Task: estimate the HSE06 result for Ni₃Zn₂Si in R3̄m, rhombohedral (remark: without LO-TO splitting).
Answer: highest phonon wavenumber at q = 0 (without LO–TO splitting) 482 cm⁻¹

Q: What does r2SCAN give for Cu₄MgP₂ in P4₂/mnm, tetragonal (remark: without LO-TO splitting)?
A: The highest phonon wavenumber at q = 0 (without LO–TO splitting) is 368 cm⁻¹.

Task: estimate the PET-OMAD-S (machine-learned potential) result for BeZn5S3Te3 in P3m1.
Answer: lowest ω_opt(Γ) (< 0 if imaginary) 23.57 cm⁻¹, mean phonon thermal conductivity κph at a temperature of 300 K 8.039 W/(m·K), κ_lat ⊥ c at 300 K 9.391 W/(m·K), κL,c(300 K) 5.334 W/(m·K) and isotropic average of the lattice thermal conductivity tensor at 300 K in the absence of isotopic disorder 8.388 W/(m·K)

Task: estimate the r2SCAN result for Ta₂ZnO₆ in P4₂/mnm, tetragonal (remark: doubtful).
Answer: CBM effective mass 1.45 m₀

Q: What does MACE-MPA-0 (machine-learned potential) give for AlCu₂Ir in I4/mmm, tetragonal?
A: The c11 is 174.7 GPa, the c12 is 206.6 GPa, the c13 is 129.2 GPa, the c33 is 163.1 GPa and the c44 is 61.38 GPa.

Task: estimate the PBEsol result for MgWO4 in Cmcm.
Answer: mean atomic volume 13 Å^3/atom
When MgWO4 (P2/c) is measured, the volume is 10.98 Å³/atom (diffraction).

Q: What does PET-OMat-S+D3(BJ) (machine-learned potential) give for SnNaAs in P6₃mc, hexagonal (remark: without LO-TO splitting)?
A: The highest phonon wavenumber at q = 0 (without LO–TO splitting) is 214 cm⁻¹.

Q: What does HSEsol give for InCuCa₂ in P4/mmm, tetragonal (same cell size and shape as Ca₂AgIn)?
A: The density of states within about 0.2 eV of the Fermi energy is 0.590 states/eV per atom.

Task: estimate the PBEsol result for Rh₄SrP₃ in P4/mmm, tetragonal.
Answer: bulk elastic modulus 123 GPa

Q: What does LDA give for Ga₂Ag₂SrBa in P3̄m1, trigonal?
A: The density of states within about 0.2 eV of the Fermi energy is 0.829 states/eV per atom.

Q: What does DD-RSH-CAM+SOC give for AlSbO4 in P2/c?
A: The calculated band gap is 5.9 eV.

Task: estimate the r2SCAN result for SnPbSSe in R3m, rhombohedral (under 1 GPa pressure).
Answer: mean atomic volume 26 Å^3/atom

Task: estimate the r2SCAN+D3(BJ) result for SrSi2 in P63mc.
Answer: density of states within about 0.2 eV of the Fermi energy 0.119 states/eV per atom

Q: What does MACE-MPA-0 (machine-learned potential) give for Zn₃AuAl₂ in R3̄m, rhombohedral?
A: The formation energy per atom is 0.0 eV atom⁻¹.

Q: What does PBEsol give for NaO3At in R3c?
A: The harmonic average of the effective mass of holes over crystal directions is 0.146 m₀, the Voigt–Reuss–Hill shear modulus is 31.08 GPa, the Young's modulus (Voigt–Reuss–Hill average) is 78.76 GPa, the c11 is 111.5 GPa, the c12 is 38.78 GPa and the c13 is 35.87 GPa.

Task: estimate the TASK result for Au₂InAsS₄ in P1, triclinic (under 2 GPa pressure).
Answer: calculated Eg^dir 1.578 eV

Task: estimate the r2SCAN result for HfTa2Al4 in I4/mmm.
Answer: mass density 8.921 g/cm3, mean nearest-neighbour distance 2.673 angstrom, length of lattice vector a 6.690 angstrom, lattice constant c 5.392 angstrom and ⟨d⟩ from the Hf site to its 4 NNs 2.887 angstrom

Task: estimate the MACE-MPA-0 (machine-learned potential) result for IrRh in P-6m2.
Answer: lowest ω_opt(Γ) (< 0 if imaginary) 120.8 cm⁻¹

Q: What does r2SCAN give for Y5AlSb6 in R3?
A: The formation energy per atom is -0.9 eV atom⁻¹.

Q: What does r2SCAN give for K₂Cs₂SSe in R3m, rhombohedral?
A: The ω_max(Γ) of the simulation cell is 169.6 cm⁻¹ and the enthalpy of mixing ΔH_mix from the R3̄m end members Cs₄SSe and K₄SSe is 45.61 meV/atom.

Task: estimate the SOGGA result for ZnNiLu₂ in Fm3̄m, cubic.
Answer: density of states within about 0.2 eV of the Fermi energy 0.514 states/eV per atom, average Fermi velocity 5.160 10⁵ m/s, Voigt–Reuss–Hill shear modulus 43.33 GPa, Young's modulus (Voigt–Reuss–Hill average) 112.1 GPa, c11 141.2 GPa and c12 65.09 GPa

Q: What does rVV10 give for Ti3S3Se2Te in P3m1 (on the lattice of Mo3S3Se2Te)?
A: The mean nearest-neighbour distance is 2.513 angstrom and the ⟨d⟩ from the Ti site to its 6 NNs is 2.540 angstrom.

Q: What does PBEsol give for Cu4Ag4Ge in I4/mmm?
A: The bulk elastic modulus is 129 GPa.

Task: estimate the MS0 result for Nb3MoRu2 in Cmmm.
Answer: calculated band gap 0.0 eV

Task: estimate the HISS result for Rh₄Ru₂Sc₃Zr₃ in I4/mmm, tetragonal.
Answer: calculated band gap 0.0 eV

Q: What does LDA give for Ga₃AlMg₂O₈ in R3̄m, rhombohedral (remark: doubtful: it includes the strain energy of another functional's geometry)?
A: The formation energy per atom is -2.7 eV atom⁻¹.

Task: estimate the WC result for Ir₆CoFe₂ in P3̄1m, trigonal.
Answer: calculated band gap 0.0 eV

Task: estimate the HSE06 result for Al2AsSb in P3m1 (at 1.5 GPa).
Answer: calculated Eg^dir 1.043 eV

Task: estimate the PBEsol result for Sn₃Mg₄GeN₈ in P1, triclinic.
Answer: mean atomic volume 13 Å^3/atom

Q: What does mBEEF give for CuAuNi₂ in C2/m, monoclinic?
A: The net spin moment is 0.3 μ_B/atom.

Task: estimate the PBEsol result for wurtzite MgSe in P63mc.
Answer: formation energy per atom -1.2 eV atom⁻¹
Experimentally, MgSe (phase not stated) has a formation enthalpy of -65.2 kcal/mol (298 K).

Task: estimate the r2SCAN result for CuAu-type InAgS₂.
Answer: formation energy per atom -0.6 eV atom⁻¹